DFT results

Experimentally, MnV2O6 (C2/m) has a smallest direct gap of 1.44 eV (powder, diffuse reflectance). When monoclinic manganese(II) metavanadate is calculated with r²SCAN, the computed Eg^dir is 1.04 eV.
We ran HSE06 on orthorhombic InSnBr3 (space group Cmcm, No. 63) and found that its computed Eg^dir is 2.36 eV.
We ran HSE06 on triclinic Si2IBr4 (space group P-1, No. 2) and found that its computed Eg^dir is 3.47 eV.
In the lab, CsBr (Pm-3m) shows a band gap of 7.3 eV. When CsCl-type caesium bromide is calculated with HSE06, the computed Eg^dir is 5.60 eV.
When orthorhombic SrB2O3F2 (space group Pmn21, No. 31) is calculated with HSE06, the computed Eg^dir is 7.15 eV, the density ρ is 3.64 g/cc and the formation energy ΔEcp relative to the most competing phases is 102 meV/atom.
When tetragonal Mg4Ni2GeO8 (space group I4/mmm, No. 139) is calculated with HSE06, the computed Eg^dir is 5.29 eV and the density ρ is 4.72 g/cc.
When triclinic HgSc2Se4 (space group P-1, No. 2) is calculated with HSE06, the computed Eg^dir is 1.94 eV.
We ran HSE06+D3 on hexagonal ScCrS3 (space group P6322, No. 182) and found that its computed Eg^dir is 1.99 eV and its density ρ is 3.48 g/cc.
When cubic rubidium hexaiodopalladate(IV) (Rb2PdI6) (space group Fm-3m, No. 225) is calculated with HSE06, the computed Eg^dir is 0.58 eV.
When Na2Ni3Se4 (space group Fddd) is calculated with HSE06, the computed Eg^dir is 1.49 eV.
We ran HSE06 on orthorhombic LaLuSe3 (space group Cmcm, No. 63) and found that its computed Eg^dir is 1.70 eV, its density ρ is 6.83 g/cc and its formation energy ΔEcp relative to the most competing phases is -8 meV/atom.
We ran r2SCAN+U on Co3FeO4 (space group P21) and found that its computed Eg^dir is 0.89 eV.
We ran HSE06 on hexagonal CsKPa2Se6 (space group P-6m2, No. 187) and found that its computed Eg^dir is 1.32 eV.
We ran HSE06 on tetragonal CaMg2Cu3As3 (space group P4/nmm, No. 129) and found that its computed Eg^dir is 0.33 eV, its density ρ is 5.26 g/cc and its formation energy ΔEcp relative to the most competing phases is 38 meV/atom.
We ran HSE06 on rhombohedral FeTc3O12 (space group R-3c, No. 167) and found that its computed Eg^dir is 3.90 eV.
Experiment gives BaZr0.5Sn0.5O3 (alloy, Pm-3m) a band gap of 4.2 eV (UV-vis diffuse reflectance at room temperature). We ran HSE06 on cubic Ba2ZrSnO6 (space group Fm-3m, No. 225) and found that its computed Eg^dir is 5.90 eV.